Simulation summary

Q: What does HSE06 fit to orders, Monte Carlo give for nickel tellurite (space group Pnma, #62) (transition: Néel)?
A: The Néel temperature by the fit to orders in HSE06 is 64 K.

As measured, CaFeO2 (P-421m) has a Néel temperature of 420 K.
Task: estimate the HSE06 fit to orders, Monte Carlo result for CaFeO2 (space group P-421m) (remark: classical, and 399 K with the quantum factor).
Answer: Néel temperature by the fit to orders in HSE06 266 K

Task: estimate the HSE06 fit to orders, Monte Carlo result for LiNbO3-type FeInO3 (space group R3c) (remark: classical, and 563 K with the quantum factor).
Answer: Néel temperature by the fit to orders in HSE06 402 K

Q: What does HSE06 fit to orders, Monte Carlo give for CuFe2GaTe4 (space group I-42m, #121) (remark: classical, and 326 K with the quantum factor)?
A: The Néel temperature by the fit to orders in HSE06 is 217 K.

Q: What does HSE06 fit to orders, Monte Carlo give for Mg2MnTa2O8 (space group C2/c, #15) (transition: Néel)?
A: The Néel temperature by the fit to orders in HSE06 is 3 K.

In experiments on K3Mn2F7 (I4/mmm), the Néel temperature is 58.3 K.
Q: What does HSE06 fit to orders, Monte Carlo give for Ruddlesden-Popper K3Mn2F7 (transition: Néel)?
A: The Néel temperature by the fit to orders in HSE06 is 60 K.

In experiments on NiSeO4 (Cmcm), the Néel temperature is 27 K (orthorhombic).
Q: What does HSE06 fit to orders, Monte Carlo give for nickel selenate (space group Cmcm, #63) (transition: Néel)?
A: The Néel temperature by the fit to orders in HSE06 is 23 K.

Measurements on CrF3 (R-3c) find a Néel temperature of 69.8 K (VF3 type, canted antiferromagnet).
Task: estimate the HSE06 fit to orders, Monte Carlo result for CrF3 (space group R-3c) (transition: Néel).
Answer: Néel temperature by the fit to orders in HSE06 26 K

Task: estimate the HSE06 fit to orders, Monte Carlo result for AlVO3 (space group R-3) (transition: Néel).
Answer: Néel temperature by the fit to orders in HSE06 39 K

When MnTiO3 (R-3) is measured, the Néel temperature is 62.5 K.
Task: estimate the HSE06 fit to orders, Monte Carlo result for MnTiO3 (space group Pnma).
Answer: Néel temperature by the fit to orders in HSE06 27 K

Task: estimate the HSE06 fit to orders, Monte Carlo result for Ba3FeSbO7 (space group Cmcm, #63) (transition: Néel).
Answer: Néel temperature by the fit to orders in HSE06 27 K